Simulation summary

GGA-PBEsol predicts that stannite-type SnZnCu2S4 (uniaxial [001] strain of -0.8%) has a mean atomic volume of 19.5 Å³/atom. Experimentally, unstrained SnZnCu2S4 (I-4) has a volume of 20.02 Å³/atom (293 K, diffraction). GGA-PBE predicts that a 2D sheet of TiMnCl6 (both in-plane lattice constants changed by -2.4%) has an IP of 6.16 eV. PBEsol0 predicts that GeZrO4 (space group No. 65) has a calculated energy band gap of 3.77 eV. MACE-MPA-0 (machine-learned potential) predicts that Ni4PtFe3 (space group No. 166) (biaxial ε∥ = +0.75%, (0001) plane) has a strain energy per atom of 1.477 meV/atom and an avg. in-plane stress (+ = tension) of 2.563 GPa. PET-MAD-S 1.6 (machine-learned potential) predicts that Ge6Si5C (space group P3m1) has a formation energy per atom of 0.24 eV atom⁻¹. PW91 gives Al2PtRh (space group No. 12) a formation energy per atom of -0.77 eV atom⁻¹. GGA-PBE gives Sn2Cu3V3 (space group No. 187) a mean atomic volume of 15.3 Å³/atom. r²SCAN predicts that MoTiHf2N4 (space group No. 99) has a lattice parameter a of 3.125 Å, a unit cell dimension c of 8.856 Å, a volumetric mass density of 10.69 g/cm3, a nearest-neighbor distance averaged over all atoms of 2.115 Å, a shortest Hf–neighbor distance in the first coordination shell of 2.115 Å and a maximum distance from Hf to its first-shell neighbors of 2.368 Å. HSE06+D3(BJ) gives Al2InP2As (space group No. 156) a calculated lowest direct bandgap of 2.485 eV. GGA-PBEsol predicts that a 2D sheet of BiSbS3 (remark: doubtful) has a harmonic mean of the directional hole effective masses of 0.567 mₑ. r²SCAN predicts that tetragonal RuNb has a lattice parameter a of 3.055 Å, a unit cell dimension c of 3.383 Å, a volumetric mass density of 10.21 g/cm3 and a nearest-neighbor distance averaged over all atoms of 2.743 Å. In experiments on it, a = 3.11 Å (β' martensite, tetragonal, intermediate-temperature phase). DFT-LDA gives Sr2TiRuO6 (space group P4/mmm) (-0.75% biaxial strain in the (001) plane) a calculated energy band gap of 0.00 eV. PBE+D3(BJ) gives AuYH4 (space group Cmmm) (at 4.5 GPa) an electronic density of states near the Fermi level (within about 0.2 eV) of 0.091 states/eV per atom. GGA-PBEsol predicts that Pt3Sb (space group No. 139) (remark: doubtful) has an electronic density of states near the Fermi level (within about 0.2 eV) of 0.178 states/eV per atom. r2SCAN+D3(BJ) gives 1T-SnS2 (biaxial ε∥ = -0.8%, (0001) plane) a mean atomic volume of 22.8 Å³/atom. MACE-MPA-0 (machine-learned potential) gives rhombohedral Sb (remark: doubtful: it relaxed to a cell whose proportions differ from the given one's by over 8%) a mean atomic volume of 32.4 Å³/atom. Experiment gives it a volume of 29.99 Å³/atom (78 K, diffraction).